Formula & Space group & System & experiment & Method & Remark & Result \\
\hline
(100) tetragonal TaWMo surface & I4mm & thickness t = 4.8 Å & - & r²SCAN+rVV10 & - & surface energy per unit area 4.12 J m⁻² \\
monoclinic Ag9In2Sn & P2/m & Li_Ag (site 4 of 4), 1 out of 18 & - & r²SCAN & - & substitution energy E_sub -0.69 eV \\
orthorhombic ordered Sn0.25Ge0.5Si0.25O2 & Pmmn & - & - & GGA-PBEsol & - & hole effective mass mh* harmonically averaged over directions 1.333 m_0 \\
rhombohedral LiSbSn2O6 & R3 & Li_Sn⁰ (site 1 of 2), 30-atom supercell & - & LDA & - & calculated E_gap (HOMO-LUMO) 0.000 eV \\
tetragonal YBiO4 & I4_1/amd & Ba_Y, 1 out of 4 & - & r²SCAN & - & lattice parameter a 7.472 Å; unit cell dimension c 7.102 Å; average of the 8 shortest interatomic distances from the doping site 2.609 Å; relative change in volume per atom 5.971 % \\
In2GaS3 & - & isolated sheet & - & PBE0@PBE & - & calculated electronic band gap 3.20 eV \\
(001) rock salt SnP surface & - & thickness t = 16.8 Å & - & GGA-PBE & doubtful & surface energy per unit area 0.45 J m⁻² \\
HfZrS2TeSe & - & sheet & - & GGA-PBE & - & E_vac − E_CBM 5.21 eV \\
(11-20) trigonal AgBiAsI surface & P3m1 & thickness t = 8.5 Å & - & WC & doubtful: it includes the strain energy of another functional's geometry & surface energy per unit area 0.44 J m⁻² \\
Mo & - & film with its surfaces parallel to the (111) planes, thickness of about 10 Å, with substitution of the outermost Mo by W & - & GGA-PBEsol & - & DOS near EF (about ±0.2 eV) 0.693 states/eV per atom \\
(11-20) CuPt-type In0.5Al0.5P surface & - & thickness t = 8.1 Å & In0.5Al0.5P (zincblende random alloy, F-43m): smallest direct gap 2.6 eV (film, low-temperature optical absorption) & GGA-PBEsol & - & calculated electronic band gap 1.44 eV \\
trigonal Ga2AlSb3 & P3m1 & Vac_Sb⁰ (site 2 of 6), supercell size: 36 atoms, reference: pure elements & - & r²SCAN+D4 & doubtful: it includes the strain energy of another functional's geometry & formation energy 3.52 eV \\